Computed values

PET-OMat-S (machine-learned potential) run on ferroelectric LiTaO3, +2.4% biaxial strain in the (0001) plane finished: volume = 11.2 Å³ per atom [measured: unstrained LiTaO3 (R3c): volume 10.57 Å³/atom (293 K, diffraction)]
PET-MAD-S 1.6 (machine-learned potential) run on Nb4N5 (space group I4/m, tetragonal), -4.5% biaxial strain in the (100) plane finished: volume = 10.6 Å³ per atom [measured: unstrained Nb4N5 (I4/m): volume 11.28 Å³/atom (diffraction)]
DFT-PBEsol run on NbCoNi2Al2 (space group Amm2, orthorhombic) finished: volume = 12.5 Å³ per atom
SevenNet-0 (machine-learned potential) run on NaMo3Se3 (space group P63/m, hexagonal), -0.5% biaxial strain in the (11-20) plane finished: volume = 21.6 Å³ per atom
CHGNet 0.3.0 (machine-learned potential) run on GeSi5 (space group Imm2), +3% uniaxial strain along [001] finished: volume = 21.1 Å³ per atom
DFT-PBE run on Al4PAs3 (space group Amm2, orthorhombic), +1.5% biaxial strain in the (001) plane finished: volume = 23.2 Å³ per atom
DFT-PBEsol run on KSrFe4As4 (space group C2/m, monoclinic), -0.5% uniaxial strain along [001] finished: volume = 18.1 Å³ per atom
CHGNet 0.3.0 (machine-learned potential) run on PtCu (space group P3m1, trigonal), +1.5% biaxial strain in the (0001) plane finished: volume = 14.2 Å³ per atom
MACE-MPA-0 (machine-learned potential) run on Mg2Cd (space group Cmcm) finished: volume = 22.0 Å³ per atom
DFT-PBE run on PdCo3GeSi3 (space group Pm, monoclinic) finished: volume = 13.0 Å³ per atom
DFT (LDA) run on demicheleite-(Br) (BiSBr) (space group Pnma, orthorhombic), +1.5% uniaxial strain along [010] finished: volume = 25.9 Å³ per atom [measured: unstrained BiSBr (Pnma): volume 26.00 Å³/atom (diffraction)]
revTPSS run on InGaAs2 (space group P3m1, trigonal) finished: volume = 25.7 Å³ per atom
DFT (LDA) run on InGaS3 (space group Cm, monoclinic) finished: volume = 20.4 Å³ per atom
rVV10 run on C (space group R-3m, rhombohedral) finished: volume = 9.1 Å³ per atom [measured: C (Fd-3m): volume 5.67 Å³/atom (293 K, diffraction)]
DFT-PBE run on kesterite-type Cu2ZnSnS4 finished: volume = 20.7 Å³ per atom [measured: volume 20.02 Å³/atom (293 K, diffraction)]
DFT-PBE run on Pb2GeSn (space group R3m, rhombohedral) finished: volume = 36.6 Å³ per atom
MACE-MPA-0 (machine-learned potential) run on Cu3Al5 (space group Pm) finished: volume = 14.3 Å³ per atom
SevenNet-l3i5+D3(BJ) (machine-learned potential) run on chalcopyrite CuInSe2 finished: volume = 24.4 Å³ per atom [measured: volume 24.26 Å³/atom (diffraction)]
DFT-PBE run on cubic double perovskite Sr2GaTaO6 finished: volume = 12.7 Å³ per atom [measured: Sr2GaTaO6 (I4/m): volume 12.27 Å³/atom (298 K, diffraction)]
DFT-PBEsol run on Si2CGe (space group Pm), +1.6% uniaxial strain along [001] finished: volume = 15.4 Å³ per atom
DFT (LDA) run on RbPdIn (space group F-43m, cubic), at 1.5 GPa finished: volume = 26.9 Å³ per atom
AM05 run on TaCo2Al (space group P4/mmm, tetragonal) finished: volume = 12.5 Å³ per atom
DFT (r2SCAN) run on Mg2SeTe (space group R3m, rhombohedral) finished: volume = 29.9 Å³ per atom
GFN1-xTB (tight binding) run on fluorite-type NiSi2, +2.4% biaxial strain in the (001) plane finished: volume = 15.1 Å³ per atom [measured: unstrained NiSi2 (Fm-3m): volume 13.17 Å³/atom (diffraction)]